Simulation summary

formula & space group & system & functional & remark & result & measured \\
\hline
cubic Na₃SbO₃ & #217 & P = 9 GPa & HSE06@PBE & - & calculated band gap Eg 4.08 eV & - \\
brannerite-type zinc metavanadate & - & ε_[010] = -2.4%, uniaxial & PET-OMAD-S (machine-learned potential) & - & V/N 11.4 A^3/atom & unstrained ZnV2O6 (C2): volume = 11.07 Å³/atom (diffraction) \\
In2Ga2Se3Te & P3m1 & +2.25% shear strain between [1-100] and [0001] & LDA & - & calculated band gap Eg 0.00 eV & - \\
Ge5SiN8 & R-3m & -3.6% uniaxial strain along [1-100] & PBEsol & - & calculated smallest valence-to-conduction band gap at the same k-point 1.763 eV & - \\
rhombohedral ZrSnGeSi₃N₈ & #160 & ε_[0001] = -1.2%, uniaxial & GLLB-SC & - & me* 0.24 m₀ & - \\
AuInTe₂ & - & nanosheet & PET-OMAD-S (machine-learned potential) & without LO-TO splitting & ω_max(Γ) 180 1/cm & - \\
orthorhombic HfZr₂GeO₈ & #25 & - & MACE-MPA-0 (machine-learned potential) & - & V/N 11.3 A^3/atom & - \\
orthorhombic Ta₂W & #69 & ε_[100] = +1.5%, uniaxial & EAM (force field) & - & V/N 17.2 A^3/atom & - \\